First-principles data

| Compound | Space group | System | Theory | Remark | Result | observed |
|---|---|---|---|---|---|---|
| K2Mn2O3F2 | C2/m, no. 12 | - | r2SCAN | - | largest spin moment on one atom 3.770 μB | - |
| delta-tantalum nitride | - | - | PET-OMat-S (machine-learned potential) | - | energy of formation -0.9 eV/atom | TaN (phase not stated): formation enthalpy -252.3 kJ/mol (298 K) |
| HfZr2TiN4 | Pmm2, no. 25 | +1% equibiaxial strain in (001) | r2SCAN | - | computed band gap 0.0 eV | - |
| ordered W0.75Mo0.25S2 | Imm2, no. 44 | strained +4.5% in shear between [001] and [010] | PBE+D3(BJ) | - | energy relative to the unstrained cell 2.199 meV/atom; shear stress 0.821 GPa | - |
| Li2CaTa2O7 | I4/mmm, no. 139 | - | MACE-MPA-0 (machine-learned potential) | - | energy of formation -2.9 eV/atom | - |
| ZrNCl | - | sheet, -1.5% uniaxial strain in its plane, at right angles to a shortest lattice vector | LDA | - | ionization energy 6.9 eV | - |
| tin monoxide (SnO) | Cmc21, no. 36 | at 6 gigapascals | rev-vdW-DF2 | - | longest distance from O to its first shell of neighbours 2.406 Å; change in volume -13.87 % | - |
| HfZr3O8 | C2/m | at 8 GPa | PBEsol | - | mean electron mass 0.74 m_e | - |
| CdZn2O3 | I-4m2, no. 119 | biaxially strained by +1.5% in the (001) plane, cell otherwise fixed | PET-MAD-S 1.6+D3(BJ) (machine-learned potential) | without LO-TO splitting | top optical phonon 507 cm-1 | - |
| ScInAl2As4 | P3m1, no. 156 | - | PBEsol | - | mean electron mass 0.90 m_e | - |
| cubic lead titanate | - | Pmmm prior to relaxation | PBEsol | - | computed smallest direct gap 1.621 eV | - |
| Fe3Co2Ni | P4/mmm, no. 123 | - | PET-OMat-S (machine-learned potential) | - | bulk modulus 164 GPa | - |
| fcc zirconium | - | - | PBE | - | density of states within about 0.2 eV of the Fermi level 1.520 states/eV per atom; mean Fermi velocity 4.773 10⁵ m/s; Drude plasma energy (mean over directions) 6.556 eV; resistivity times mean free path, ρλ (mean over directions) 5.909 10⁻¹⁶ Ω m² | - |
| Fe3PtNi2 | C2/m, no. 12 | +2% equibiaxial strain in (001) | PBE | - | longest distance from Fe to its first shell of neighbours 2.658 Å; strain normal to the (001) plane -2.035 % | - |
| IrCuAl | F-43m, no. 216 | - | PET-OMat-S (machine-learned potential) | - | bulk modulus 159 GPa | - |
| BiAsN2F2 | C2/c | +4.5% shear strain between [001] and [010] | PBE0@PBE | - | computed band gap 3.8 eV | - |
| cobalt aluminide (CoAl) | P63/mmc, no. 194 | - | PBE | doubtful | mean Fermi velocity 2.968 10⁵ m/s | - |
| NaVSiO4 | Cmcm, no. 63 | - | PBE+U | - | largest spin moment on one atom 1.910 μB | - |
| CsCl-type PdIn | - | -0.5% axial strain in the [001] direction | PBEsol | - | volume 17 Å³/atom | - |
| InGaN2 | Pmn21 | +2% uniaxial strain along [010], other dimensions held | RPBE | - | computed band gap 0.4 eV | In0.5Ga0.5N (alloy, wurtzite, P63mc): band gap 1.75 eV (film, 295 K, optical absorption) |
| H4MnO2BrCl | Cm, no. 8 | - | PBE | - | volume 15 Å³/atom | - |
| InGaAlAs3 | P3m1 | - | GFN1-xTB (tight binding) | - | shear modulus (Hill average) 17.64 GPa; Young's modulus (Hill average) 48.24 GPa; elastic constant C11 92.27 GPa; elastic constant C12 45.80 GPa; elastic constant C13 42.62 GPa; elastic constant C33 96.85 GPa | - |
| ordered Sn0.375Si0.125Ge0.5 | P3m1, no. 156 | -1.2% equibiaxial strain in (11-20) | PBEsol | - | strain normal to the (11-20) plane 0.681 % | - |
| Sn2ZrTiO6 | P4mm | - | PBE | without LO-TO splitting | top optical phonon 839 cm-1 | - |
| NaLaZr2O6 | Amm2, no. 38 | - | r2SCAN | - | hole mass (harmonic mean over directions) 1.476 m_e | - |
| Y2ScGaN4 | Cm, no. 8 | - | PBEsol | - | lowest optical phonon at the zone centre (negative if imaginary) 65.66 cm⁻¹ | - |
| VMnAs | P4/nmm | +0.75% biaxial strain in the (100) plane | PBEsol | doubtful: the cells may differ in a second way, such as a distortion that only some of them made, so their differences needn't come from the stated change | volume 13 Å³/atom | unstrained VMnAs (P4/nmm): volume 14.97 Å³/atom (diffraction) |
| Cs2RbTaSe8 | I-42m, no. 121 | - | PBE | doubtful: it includes the strain energy of another functional's geometry | energy of formation -0.7 eV/atom | - |
| Pb2ZrTiO6 | P4/mmm | started as P4/mmm | r2SCAN | - | lattice constant a 4.072 Å; lattice constant c 8.062 Å; density 8.066 g/cm³; mean distance to the nearest neighbour 2.149 Å; shortest distance from Pb to another atom 2.786 Å | - |
| Al2B2N3Sb | Pmm2, no. 25 | - | rev-vdW-DF2 | - | density 3.768 g/cm³; mean distance to the nearest neighbour 1.660 Å; lattice constant a 3.210 Å; lattice constant b 5.814 Å; lattice constant c 5.652 Å; mean distance from the Sb site to its 2 nearest neighbours 2.037 Å | - |
| half-Heusler MgCuSb | - | - | r2SCAN | - | density of states within about 0.2 eV of the Fermi level 0.096 states/eV per atom | - |
| ordered InSb0.8As0.2 | R3m, no. 160 | uniaxial strain ∥ [0001]: +3%, transverse dimensions constant | PBEsol | - | computed band gap 0.0 eV | - |